First-principles data

| Compound | Symmetry | Case | expt. | Functional | Remark | Result |
|---|---|---|---|---|---|---|
| Ga2AlAs3 (gallium aluminum arsenide) | No. 119 | - | - | PET-MAD-S 1.6+D3(BJ) (machine-learned potential) | - | C44 52.78 GPa |
| Al2PAs | No. 160 | - | - | GFN1-xTB (tight binding) | - | C44 29.33 GPa; Poisson's ratio (Voigt–Reuss–Hill average) 0.290; Vickers hardness HV from an empirical formula 5.067 GPa; polycrystalline longitudinal elastic wave velocity vl 6.055 km/s; transverse elastic wave velocity in the polycrystal 3.294 km/s; Debye temperature ΘD from the average sound velocity 393.7 K |
| Mn2CoNiGe2 | P-6m2 | - | - | MACE-MPA-0 (machine-learned potential) | - | C44 45.25 GPa; Poisson's ratio (Voigt–Reuss–Hill average) 0.297; polycrystalline longitudinal elastic wave velocity vl 5.208 km/s; transverse elastic wave velocity in the polycrystal 2.800 km/s; Debye temperature ΘD from the average sound velocity 398.1 K |
| LiAgCl2 (lithium silver chloride) | No. 123 | - | - | PET-MAD-S 1.6 (machine-learned potential) | - | C44 11.15 GPa; Poisson's ratio (Voigt–Reuss–Hill average) 0.363; polycrystalline longitudinal elastic wave velocity vl 3.928 km/s; transverse elastic wave velocity in the polycrystal 1.821 km/s; Debye temperature ΘD from the average sound velocity 224.9 K |
| MgSiN2 | P3m1 | - | MgSiN2 (Pna21): Poisson's ratio 0.246 (powder), longitudinal speed of sound 10.33 km/s (polycrystal), transverse speed of sound 5.99 km/s (polycrystal), Debye temperature 900 K (polycrystal, from elastic constants) | PET-OMat-S (machine-learned potential) | - | C44 64.79 GPa; Poisson's ratio (Voigt–Reuss–Hill average) 0.257; polycrystalline longitudinal elastic wave velocity vl 9.253 km/s; transverse elastic wave velocity in the polycrystal 5.295 km/s; Debye temperature ΘD from the average sound velocity 785.3 K |
| Sc4GaN5 (scandium gallium nitride) | No. 166 | - | - | MACE-MPA-0+D3(BJ) (machine-learned potential) | - | C44 131.2 GPa; Poisson's ratio (Voigt–Reuss–Hill average) 0.226; polycrystalline longitudinal elastic wave velocity vl 9.173 km/s; transverse elastic wave velocity in the polycrystal 5.457 km/s; Debye temperature ΘD from the average sound velocity 813.3 K |
| Pt-Cu-Al compound Pt4CuAl10 | No. 139 | - | - | SevenNet-l3i5 (machine-learned potential) | - | C44 21.42 GPa |
| Cd6As3Bi | No. 166 | - | - | MACE-MPA-0 (machine-learned potential) | - | C44 4.78 GPa |
| PbSiCSn | P3m1 | - | - | PET-MAD-S 1.6 (machine-learned potential) | - | C44 14.59 GPa |
| Ga3LuO6 (gallium lutetium oxide) | No. 146 | - | - | MACE-MPA-0 (machine-learned potential) | - | C44 64.76 GPa; Poisson's ratio (Voigt–Reuss–Hill average) 0.326; polycrystalline longitudinal elastic wave velocity vl 6.021 km/s; transverse elastic wave velocity in the polycrystal 3.057 km/s; Debye temperature ΘD from the average sound velocity 461.0 K |
| TaZrSi2 | R-3m | - | - | MACE-MPA-0 (machine-learned potential) | - | C44 134.9 GPa; Poisson's ratio (Voigt–Reuss–Hill average) 0.250; polycrystalline longitudinal elastic wave velocity vl 5.506 km/s; transverse elastic wave velocity in the polycrystal 3.181 km/s; Debye temperature ΘD from the average sound velocity 401.7 K |
| molybdenum monoarsenide | No. 109 | keeping the NbAs lattice | - | PET-OMAD-S (machine-learned potential) | - | C44 62.52 GPa |
| NaNbSe2 (sodium niobium selenide) | No. 194 | - | - | PET-OMat-S (machine-learned potential) | - | C44 34.28 GPa |
| AgNiAsCl | R3m | - | - | PET-OMat-S (machine-learned potential) | - | C44 9.97 GPa; Poisson's ratio (Voigt–Reuss–Hill average) 0.400; polycrystalline longitudinal elastic wave velocity vl 3.555 km/s; transverse elastic wave velocity in the polycrystal 1.454 km/s; Debye temperature ΘD from the average sound velocity 185.2 K |
| Hg3S2Se | No. 146 | - | - | PET-MAD-S 1.6+D3(BJ) (machine-learned potential) | - | C44 9.78 GPa; Poisson's ratio (Voigt–Reuss–Hill average) 0.395; polycrystalline longitudinal elastic wave velocity vl 3.004 km/s; transverse elastic wave velocity in the polycrystal 1.252 km/s; Debye temperature ΘD from the average sound velocity 140.8 K |
| Ba3O2Se | No. 164 | - | - | SevenNet-0 (machine-learned potential) | - | C44 30.00 GPa; Poisson's ratio (Voigt–Reuss–Hill average) 0.316; polycrystalline longitudinal elastic wave velocity vl 3.941 km/s; transverse elastic wave velocity in the polycrystal 2.043 km/s; Debye temperature ΘD from the average sound velocity 228.6 K |
| Cd2MgS2Se | No. 156 | - | - | PET-OMAD-S (machine-learned potential) | - | C44 13.76 GPa; Poisson's ratio (Voigt–Reuss–Hill average) 0.367; polycrystalline longitudinal elastic wave velocity vl 4.203 km/s; transverse elastic wave velocity in the polycrystal 1.927 km/s; Debye temperature ΘD from the average sound velocity 220.8 K |
| LaIn2N3 (lanthanum indium nitride) | No. 164 | - | - | PET-OMAD-S (machine-learned potential) | - | C44 74.23 GPa |
| face-centered cubic palladium | - | - | C44 71.6 GPa (single crystal, 298 K), Poisson's ratio 0.39 (polycrystal, 295 K), longitudinal speed of sound 4540 m/s (fcc, 293 K), transverse speed of sound 1932 m/s (polycrystal, 293 K), Debye temperature 275 K | GGA-PBEsol | - | C44 77.62 GPa; Poisson's ratio (Voigt–Reuss–Hill average) 0.379; polycrystalline longitudinal elastic wave velocity vl 4.774 km/s; transverse elastic wave velocity in the polycrystal 2.108 km/s; Debye temperature ΘD from the average sound velocity 290.3 K |
| Gd2AsO2 | No. 139 | - | - | MACE-MPA-0 (machine-learned potential) | - | C44 0.41 GPa; Poisson's ratio (Voigt–Reuss–Hill average) 0.423 |
| Mg2Zn3S4Se | R3m | - | - | PET-OMAD-S (machine-learned potential) | - | C44 18.72 GPa; Poisson's ratio (Voigt–Reuss–Hill average) 0.335; polycrystalline longitudinal elastic wave velocity vl 5.203 km/s; transverse elastic wave velocity in the polycrystal 2.592 km/s; Debye temperature ΘD from the average sound velocity 313.2 K |
| Hg4SeTe3 | No. 160 | - | - | Stillinger-Weber (force field) | - | C44 13.72 GPa |
| Mo-Pb compound MoPb2 | No. 180 | - | - | DFT-LDA | - | C44 49.08 GPa; Poisson's ratio (Voigt–Reuss–Hill average) 0.312; polycrystalline longitudinal elastic wave velocity vl 3.636 km/s; transverse elastic wave velocity in the polycrystal 1.901 km/s; Debye temperature ΘD from the average sound velocity 229.4 K |
| Mn2PCl | No. 156 | - | - | PET-OMat-S (machine-learned potential) | not the ground state; doubtful: it relaxed to a cell whose proportions differ from the given one's by over 8% | C44 9.38 GPa; Poisson's ratio (Voigt–Reuss–Hill average) 0.301; polycrystalline longitudinal elastic wave velocity vl 3.164 km/s; transverse elastic wave velocity in the polycrystal 1.689 km/s; Debye temperature ΘD from the average sound velocity 204.0 K |
| caesium cadmium chloride | No. 160 | keeping the CsGeCl3 lattice | - | PET-OMat-S (machine-learned potential) | - | C44 8.40 GPa; Poisson's ratio (Voigt–Reuss–Hill average) 0.248; polycrystalline longitudinal elastic wave velocity vl 2.813 km/s; transverse elastic wave velocity in the polycrystal 1.629 km/s; Debye temperature ΘD from the average sound velocity 165.9 K |
| wurtzite indium(III) antimonide | - | - | InSb (F-43m): microindentation hardness 225 kgf/mm², longitudinal speed of sound 3.66 km/s (298 K), transverse speed of sound 1.91 km/s (293 K), Debye temperature 202 K; InSb (sphalerite, F-43m): Poisson's ratio 0.27 | GGA-PBE | - | C44 15.43 GPa; Poisson's ratio (Voigt–Reuss–Hill average) 0.281; Vickers hardness HV from an empirical formula 2.825 GPa; polycrystalline longitudinal elastic wave velocity vl 3.378 km/s; transverse elastic wave velocity in the polycrystal 1.865 km/s; Debye temperature ΘD from the average sound velocity 186.5 K |
| ThGeSe | No. 139 | - | - | GGA-PBEsol | - | C44 55.44 GPa; Poisson's ratio (Voigt–Reuss–Hill average) 0.267; polycrystalline longitudinal elastic wave velocity vl 4.351 km/s; transverse elastic wave velocity in the polycrystal 2.454 km/s; Debye temperature ΘD from the average sound velocity 284.4 K |
| LaAgOTe | P3m1 | - | - | SevenNet-l3i5+D3(BJ) (machine-learned potential) | - | C44 5.98 GPa; Poisson's ratio (Voigt–Reuss–Hill average) 0.420; polycrystalline longitudinal elastic wave velocity vl 3.382 km/s; transverse elastic wave velocity in the polycrystal 1.254 km/s; Debye temperature ΘD from the average sound velocity 144.2 K |
| Ca2MgPbGe2 (calcium magnesium lead germanide) | No. 115 | - | - | GGA-PBE | - | C44 9.58 GPa |
| rhombohedral LaAlO3 | R-3c | - | C44 121 GPa (Brillouin scattering and ultrasound) | SevenNet-l3i5 (machine-learned potential) | doubtful: the cell is unstable against strain in DFT | C44 93.59 GPa; Poisson's ratio (Voigt–Reuss–Hill average) 0.286; polycrystalline longitudinal elastic wave velocity vl 6.908 km/s; transverse elastic wave velocity in the polycrystal 3.784 km/s; Debye temperature ΘD from the average sound velocity 562.4 K |
| delta-niobium mononitride | - | keeping the ZrN lattice | unstrained NbN (Fm-3m): C44 117 GPa (295 K, neutron scattering), Poisson's ratio 0.26 (sound velocity), Debye temperature 363 K (calorimetric, heat capacity); unstrained NbN (hexagonal epsilon-NbN, P63/mmc): longitudinal speed of sound 8.77 km/s (ceramic, 300 K, ultrasonic interferometry), transverse speed of sound 4.91 km/s (ceramic, 300 K, ultrasonic interferometry) | r2SCAN meta-GGA | - | C44 60.38 GPa; Poisson's ratio (Voigt–Reuss–Hill average) 0.318; polycrystalline longitudinal elastic wave velocity vl 6.613 km/s; transverse elastic wave velocity in the polycrystal 3.418 km/s; Debye temperature ΘD from the average sound velocity 496.7 K |
| Mg-Pt-In compound MgPt2In3 | No. 160 | - | - | PET-OMat-S (machine-learned potential) | - | C44 19.16 GPa; Poisson's ratio (Voigt–Reuss–Hill average) 0.390; polycrystalline longitudinal elastic wave velocity vl 3.420 km/s; transverse elastic wave velocity in the polycrystal 1.453 km/s; Debye temperature ΘD from the average sound velocity 174.1 K |